Benchmark for K3HoSi2O7 (P63/mcm)

Volume: calculated: r2SCAN meta-GGA 15.35 Å³/atom; PBE0 15.41 Å³/atom | experiment: 15.40 Å³/atom (diffraction)